| Formula | Symmetry | Case | Method | Remark | Result | experimental value |
|---|---|---|---|---|---|---|
| ordered AlAs0.5Sb0.5 | P3m1 | - | PBEsol+D3 | - | me* 0.10 m₀ | - |
| CuInHf2O6 | P4/mmm | - | LDA+U | doubtful | D(E) averaged from about 0.2 eV below to about 0.2 eV above EF 0.196 states/eV per atom | - |
| In4NAs3 | Cmmm | - | PET-OMAD-S (machine-learned potential) | - | ΔEf 0.17 eV/atom | - |
| ordered Cd0.2Hg0.8S | I-4m2 | under uniaxial strain of +3% in the [110] direction | PET-OMat-S (machine-learned potential) | - | strain-induced change in total energy 2.141 meV per atom; stress along the uniaxial loading direction (positive for tension) 0.846 GPa | - |
| ordered Hf0.5Zr0.5Se2 | R-3m | +1% biaxial strain parallel to (0001) | DFT-PBEsol | - | volume per atom 21.4 Å^3/atom | - |
| InAlMgO4 | R3m | +3% shear strain between [11-20] and [0001] | HSE06+D4 | - | calculated min. direct gap 4.243 eV | - |
| Mn2VSbTe5 | - | two-dimensional structure, strained +3% along both in-plane axes | DFT-PBE | - | D(E) averaged from about 0.2 eV below to about 0.2 eV above EF 0.520 states/eV per atom; spin polarization near EF 53.50 %; largest local magnetic moment (spin contribution) 4.035 Bohr magnetons | - |
| Cs3AlO3 | P21/c | +4.5% shear strain between [100] and [010] | DFT-PBEsol | - | strain-induced change in total energy 1.517 meV per atom; τ 0.464 GPa | - |
| ordered Mg0.5Zn0.5HfO3 | Pmc21 | - | HSE06@PBE | - | calculated min. direct gap 5.155 eV | - |
| CdZn2S3 | P3m1 | - | HSE06@PBE | - | calculated band-gap energy 2.66 eV | - |
| TiTe2 | - | two-dimensional structure | DFT-r2SCAN | - | workfunction 4.94 eV | - |
| CaMgH4 | P21/m | -1.5% biaxial strain parallel to (010) | HSE06@PBE | - | calculated min. direct gap 4.208 eV | - |
| CdS | - | sheet | DFT-r2SCAN | - | ionization potential 5.41 eV | - |
| CuAu-ordered AlGaAs2 | P-4m2 | -3% biaxial strain in the (110) plane | PBE+D3 | - | strain-induced change in total energy 14.78 meV per atom; average in-plane normal stress (+ tensile, − compressive) -3.664 GPa | - |
| hexagonal close-packed Mo | - | - | DFT-r2SCAN | doubtful | average Fermi velocity 5.456 10⁵ m/s | - |
| β-GaS | - | under uniaxial strain of +1.5% in the [1-100] direction | PBE+D3(BJ) | - | strain-induced change in total energy 1.394 meV per atom; stress along the uniaxial loading direction (positive for tension) 1.514 GPa | - |
| BaPbTi2O6 | Imm2 | -1% biaxial strain parallel to (001) | DFT-r2SCAN | - | strain-induced change in total energy 2.710 meV per atom; average in-plane normal stress (+ tensile, − compressive) -3.472 GPa | - |
| InBNAs | P3m1 | - | DFT-PBEsol | - | ΔEf -0.10 eV/atom | - |
| nickeline (NiAs) | - | under 5 GPa | PET-OMat-S (machine-learned potential) | - | lowest zone-center optical phonon frequency (negative if imaginary) 136.8 cm^-1 | - |
| Sn4S5Se3 | Cm | - | DFT-PBE | - | calculated band-gap energy 0.56 eV | SnS1.25Se0.75 (alloy, P-3m1): optical gap 1.71 eV (300 K, piezoreflectance) |
| Pb2ZrSnO6 | Amm2 | - | DFT-PBEsol | - | volume per atom 14.1 Å^3/atom | - |
| V4C2AsCl | P-6m2 | - | SevenNet-0 (machine-learned potential) | without LO-TO splitting | highest phonon wavenumber at q = 0 (without LO–TO splitting) 554 cm^-1 | - |
| Pd5CoGeSi2 | Amm2 | - | DFT-PBE | - | D_calc 9.266 g/cc; mean NN distance 2.409 angstrom; a-axis lattice constant 3.652 angstrom; unit cell dimension b 11.27 angstrom; lattice parameter c 6.268 angstrom; average nearest-neighbor distance at the 12-coordinate Co site 2.677 angstrom | - |
| ordered W0.5Mo0.5Si2 | Cmmm | - | DFT-PBE | - | volume per atom 13.6 Å^3/atom | - |
| ordered Hf0.5Zr0.5Ge0.5Si0.5O4 | I-4 | -1.6% biaxial strain parallel to (001) | PET-MAD-S 1.6+D3(BJ) (machine-learned potential) | - | strain-induced change in total energy 8.407 meV per atom; average in-plane normal stress (+ tensile, − compressive) -8.554 GPa | - |
| AgCl | P63mc | - | DFT-PBEsol | - | D_calc 4.680 g/cc; mean NN distance 2.541 angstrom; a-axis lattice constant 4.195 angstrom; lattice parameter c 6.674 angstrom; average nearest-neighbor distance at the 4-coordinate Ag site 2.548 angstrom | AgCl (Fm-3m): density 5.569 g/cm³ (295 K) |
| ZrSiO4 | F-43m | - | SCAN | - | ΔEf -3.27 eV/atom | ZrSiO4 (phase not stated): formation enthalpy -2022.1 kJ/mol (298 K) |
| ordered InTe0.125S0.125Se0.75 | R3m | -3% biaxial strain parallel to (0001) | r²SCAN+D3(BJ) | - | me* 0.15 m₀ | - |
| Li2TiGeO5 | P4/nmm | at 5 GPa | DFT-PBEsol | - | hole eff. mass (directional harmonic avg.) 1.450 m₀ | - |
| HfSnO4 | Cmmm | - | GW (G0W0@PBE) | - | calculated min. direct gap 3.923 eV | - |
| PbHfO2S | Pmm2 | at 4 GPa | MACE-MPA-0 (machine-learned potential) | - | volume per atom 17.2 Å^3/atom | - |
| Cu4Co6SO12 | Fmm2 | - | DFT-r2SCAN | - | largest local magnetic moment (spin contribution) 2.760 Bohr magnetons | - |